Simulation summary

optPBE-vdW run on hexagonal C1 Cu1 N1 S1 (No. 186), -1% equibiaxial strain in (10-10) finished: V/N = 17.6 A^3/atom; vs experiment: unstrained C1 Cu1 N1 S1 (Pbca): volume 16.53 Å³/atom (diffraction)
vdW-DF3-opt2 run on tetragonal Ca1 Cl4 Cs2 (No. 139) finished: V/N = 34.5 A^3/atom
DFT-PBEsol run on tetragonal Be1 O4 Zn3 (No. 121), P = 5 GPa finished: V/N = 10.0 A^3/atom
DFT-HSE06 run on cubic Ag7 Ir1 (No. 225), +3% equibiaxial strain in (001) finished: V/N = 17.2 A^3/atom
PET-OMAD-S (machine-learned potential) run on monoclinic As2 Ta1 (No. 12) finished: V/N = 17.7 A^3/atom
GFN1-xTB (tight binding) run on orthorhombic Ge1 Si5 (No. 44), uniaxially strained by -1.5% along [010] finished: V/N = 22.2 A^3/atom
MACE-MPA-0 (machine-learned potential) run on rhombohedral Al1 As2 Ga2 Sb5 (No. 160) finished: V/N = 30.3 A^3/atom
SevenNet-0 (machine-learned potential) run on orthorhombic Cu1 Mg1 O2 (No. 67) finished: V/N = 9.8 A^3/atom